Calculated properties

Formula  Symmetry  System  Functional  Volume [Å³ per atom]  experiment
Hg$_{5}$STe$_{4}$  #160  -  Stillinger-Weber (force field)  31.7  -
SMoO$_{6}$  #127  -  GGA-PBEsol  10.7  SMoO6 (C2/c): volume 14.08 Å³/atom (153 K, diffraction)
Ga  Cmce  +1.2% biaxial strain in the (100) plane  PBE+rVV10L  20.0  unstrained Ga (Cmce): volume 19.47 Å³/atom (diffraction)
hcp silver  #194  -  GGA-PBE  17.9  volume 17.81 Å³/atom (diffraction)
pyrochlore lutetium titanate  -  -  GGA-PBEsol  11.1  -
Al$_{2}$InAs$_{3}$  #156  +0.8% strain applied along the [0001] axis  SevenNet-l3i5 (machine-learned potential)  25.7  -
K$_{4}$P$_{3}$Br$_{3}$  #8  -  GGA-PBE  42.4  -
RbCs$_{5}$Cl$_{6}$  #164  -  SevenNet-0 (machine-learned potential)  42.4  -
YIn$_{2}$ScN$_{4}$  #12  -  r²SCAN  12.9  -
alpha-tungsten(VI) oxide  #129  (110) plane strained biaxially by -3%  SevenNet-l3i5 (machine-learned potential)  13.7  unstrained WO3 (P4/nmm): volume 13.83 Å³/atom (diffraction)
Ni$_{2}$PtFe  #25  -0.75% strain applied along the [100] axis  SevenNet-l3i5 (machine-learned potential)  12.4  -
Sc$_{2}$YN$_{3}$  #164  -  GGA-PBEsol  12.2  -
TaSbO$_{5}$  #10  -  GGA-PBEsol  13.6  -
HgCuAgI$_{4}$  #16  (001) plane strained biaxially by +2%  PET-MAD-S 1.6 (machine-learned potential)  36.3  -
W$_{3}$CsCl$_{9}$  #147  -  GGA-PBEsol  26.2  -
Sn$_{2}$Cr$_{6}$TaGe$_{4}$  #191  -  GGA-PBE  15.0  -
AlGaSc$_{2}$Se$_{6}$  #8  -  SevenNet-l3i5+D3(BJ) (machine-learned potential)  22.7  -
Nb$_{2}$Hf$_{3}$N$_{5}$  #166  pressurized to 6 GPa  PET-OMAD-S (machine-learned potential)  10.8  -
Zn$_{3}$STe$_{2}$  #156  -  Stillinger-Weber (force field)  25.5  -
Cr$_{3}$Mo$_{4}$TiN$_{8}$  #156  (0001) plane strained biaxially by -3%  r²SCAN  8.9  -
Ru$_{3}$TiO$_{8}$  #10  (001) plane strained biaxially by -2%  GFN1-xTB (tight binding)  10.0  -
PtCoFe$_{2}$B$_{4}$  #6  -  MACE-MPA-0 (machine-learned potential)  8.6  -
YSc5N6  P-3m1  +2.4% biaxial strain in the (0001) plane  GGA-PBEsol  12.1  -
Cu2InAlO4  P-3m1  -1% uniaxial strain along [0001]  MACE-MPA-0 (machine-learned potential)  12.2  -